DFT results

Q: What does PET-MAD-S 1.6 (machine-learned potential) give for YPb2Ge2 in P-3m1?
A: The lowest optical phonon at the zone centre (negative if imaginary) is 44.31 cm⁻¹.

Q: What does DFT (r2SCAN) give for SnSi11 in P-4m2 ((001) plane strained biaxially by +2%)?
A: The lowest optical phonon at the zone centre (negative if imaginary) is 73.42 cm⁻¹.

Task: estimate the PET-MAD-S 1.6 (machine-learned potential) result for TaWMo2 in P2/m.
Answer: lowest optical phonon at the zone centre (negative if imaginary) 126.0 cm⁻¹

Task: estimate the MACE-MPA-0 (machine-learned potential) result for Ta3Co3Ge2Si in P-6.
Answer: lowest optical phonon at the zone centre (negative if imaginary) 71.47 cm⁻¹

Task: estimate the EAM (force field) result for Mg7Ta in Fm-3m.
Answer: lowest optical phonon at the zone centre (negative if imaginary) 86.20 cm⁻¹

Q: What does PET-OMAD-S (machine-learned potential) give for W2MoSi6 in C222 ((100) plane strained biaxially by -1.2%)?
A: The lowest optical phonon at the zone centre (negative if imaginary) is 147.8 cm⁻¹.

Q: What does MACE-MPA-0 (machine-learned potential) give for Sn2ZrHfO6 in Pmm2?
A: The lowest optical phonon at the zone centre (negative if imaginary) is -93.15 cm⁻¹.

Q: What does DFT (LDA) give for Ag6InSn in P4/mmm?
A: The lowest optical phonon at the zone centre (negative if imaginary) is 61.73 cm⁻¹.

Q: What does PBE+D4 give for Cd2SSe in P3m1 (+2.25% biaxial strain in the (0001) plane, other dimensions held)?
A: The lowest optical phonon at the zone centre (negative if imaginary) is 34.46 cm⁻¹.

Task: estimate the MACE-MPA-0+D3(BJ) (machine-learned potential) result for Sc2InAlO6 in R3.
Answer: lowest optical phonon at the zone centre (negative if imaginary) 168.1 cm⁻¹

Task: estimate the DFT (PBE) result for half-Heusler YNiBi in F-43m.
Answer: lowest optical phonon at the zone centre (negative if imaginary) 143.1 cm⁻¹

Q: What does DFT (PBEsol) give for Pt2ZnAg in P4/mmm ((001) plane strained biaxially by -2%)?
A: The lowest optical phonon at the zone centre (negative if imaginary) is 101.2 cm⁻¹.

Q: What does MACE-MPA-0 (machine-learned potential) give for PdCoSn2 in Pnnm?
A: The lowest optical phonon at the zone centre (negative if imaginary) is 33.19 cm⁻¹.

Task: estimate the DFT (PBEsol) result for ordered In0.5Ga0.5Sb in P3m1.
Answer: lowest optical phonon at the zone centre (negative if imaginary) 31.11 cm⁻¹

Task: estimate the DFT (PBE) result for NbTa2O6 in P-3m1 ((0001) plane strained biaxially by -1.2%).
Answer: lowest optical phonon at the zone centre (negative if imaginary) -268.0 cm⁻¹

Q: What does DFT (PBEsol) give for L12 TiPt3 in Pm-3m (+2.4% biaxial strain in the (001) plane, other dimensions held)?
A: The lowest optical phonon at the zone centre (negative if imaginary) is 85.26 cm⁻¹.

Task: estimate the PET-MAD-S 1.6+D3(BJ) (machine-learned potential) result for trigonal Te in P3221 (-1.6% biaxial strain in the (0001) plane).
Answer: lowest optical phonon at the zone centre (negative if imaginary) 83.02 cm⁻¹

Task: estimate the DFT (PBE) result for ordered Cd0.5Zn0.5Te in R3m ((0001) plane strained biaxially by -1.2%).
Answer: lowest optical phonon at the zone centre (negative if imaginary) 33.50 cm⁻¹

Task: estimate the DFT (PBEsol) result for YIn3 in Pm-3m (at 10 gigapascals).
Answer: lowest optical phonon at the zone centre (negative if imaginary) 116.7 cm⁻¹

Task: estimate the SevenNet-l3i5 (machine-learned potential) result for Mn3CoNi8 in P4/mmm.
Answer: lowest optical phonon at the zone centre (negative if imaginary) 100.1 cm⁻¹

Q: What does DFT (PBEsol) give for LuYAl2O6 in I-42m?
A: The lowest optical phonon at the zone centre (negative if imaginary) is -193.4 cm⁻¹ and the mean electronic relative permittivity is 4.288.

Task: estimate the r2SCAN+rVV10 result for HfTe2 in P-3m1.
Answer: lowest optical phonon at the zone centre (negative if imaginary) 92.47 cm⁻¹

Task: estimate the DFT (PBE) result for cubic PbTiO3 (optimization started from an orthorhombic Pmmm cell).
Answer: lowest optical phonon at the zone centre (negative if imaginary) -183.6 cm⁻¹, mean electronic relative permittivity 8.545, long-wavelength refractive index (mean over directions) 2.923 and birefringence (extraordinary less ordinary index) 0.000
In the lab, PbTiO3 (P4mm) shows an electronic permittivity of 6.25 and a refractive index of 2.668 (ceramic, at 633 nm, 300 K, ellipsometry).

Q: What does PET-OMat-S (machine-learned potential) give for ordered GaP0.6As0.4 in R3m?
A: The lowest optical phonon at the zone centre (negative if imaginary) is 46.53 cm⁻¹.

Q: What does DFT (PBEsol) give for ordered InP0.5Sb0.5 in P3m1?
A: The lowest optical phonon at the zone centre (negative if imaginary) is 36.38 cm⁻¹.

Task: estimate the DFT (PBE) result for ZnIn2Se4 in I-4 (+2% biaxial strain in the (001) plane).
Answer: lowest optical phonon at the zone centre (negative if imaginary) 65.88 cm⁻¹

Q: What does DFT (PBEsol) give for Mg2SiO4 in Fd-3m?
A: The lowest optical phonon at the zone centre (negative if imaginary) is 201.9 cm⁻¹, the mean electronic relative permittivity is 3.059, the long-wavelength refractive index (mean over directions) is 1.749 and the birefringence (extraordinary less ordinary index) is 0.000.
Experiment gives Mg2SiO4 (forsterite, Pnma) a refractive index of 1.66 (at 589 nm) and a size of the birefringence of 0.035 (at 589 nm).

Task: estimate the PET-OMat-S (machine-learned potential) result for Li2La2PbSi2 in Cmc21.
Answer: lowest optical phonon at the zone centre (negative if imaginary) 47.83 cm⁻¹

Q: What does SevenNet-0 (machine-learned potential) give for ordered CoGe0.25Si0.75 in R3 (at 4 gigapascals)?
A: The lowest optical phonon at the zone centre (negative if imaginary) is 155.2 cm⁻¹.

Q: What does DFT (r2SCAN) give for CuIn5Se8 in F-43m?
A: The lowest optical phonon at the zone centre (negative if imaginary) is 39.43 cm⁻¹.

Q: What does DFT (PBE) give for RbKZn2F6 in Fm-3m?
A: The lowest optical phonon at the zone centre (negative if imaginary) is 74.45 cm⁻¹, the mean electronic relative permittivity is 2.423, the long-wavelength refractive index (mean over directions) is 1.557 and the birefringence (extraordinary less ordinary index) is 0.000.

Task: estimate the Stillinger-Weber (force field) result for ordered ZnS0.5Te0.5 in P3m1 (at 1 gigapascals).
Answer: lowest optical phonon at the zone centre (negative if imaginary) 84.87 cm⁻¹